* TaWCN [#25]: DFT-PBE electronic DOS in a window of about ±0.2 eV centered on the Fermi energy 0.123 states/eV per atom
* Pt2In3Al [Cmmm]: DFT-r2SCAN electronic DOS in a window of about ±0.4 eV centered on the Fermi energy 0.375 states/eV per atom
* Y₃Si₆N₁₁ [#100], [001] axis strained uniaxially by +2%: DFT-PBE harmonic average of the effective mass of holes over crystal directions 1.549 m_e, strain energy 4.221 meV/atom, uniaxial stress (tension positive) 5.756 GPa
* ordered PbZr₀.₅Ti₀.₅O₃ [#123]: DFT-PBE (remark: doubtful) electron effective mass m* 0.28 m_e
* trilithium nitride [#191], (0001) in-plane biaxial strain of +1%: PET-OMAD-S+D3(BJ) (machine-learned potential) strain energy 0.959 meV/atom, mean biaxial stress (tension positive) 1.567 GPa
* Eu2PtAu [Fm-3m], +2.4% biaxial strain in the (001) plane: DFT-PBEsol net magnetic moment μ 3.46 μB per atom
* rock-salt hafnium(III) nitride, (001) in-plane biaxial strain of -1.5%: PET-OMat-S (machine-learned potential) cell volume per atom 11.4 A^3/atom; vs observed: unstrained HfN (Fm-3m): volume = 11.53 Å³/atom (diffraction)
* ordered Na₀.₅Li₀.₅TaO₃ [#65]: DFT-PBE calculated VBM–CBM gap 2.38 eV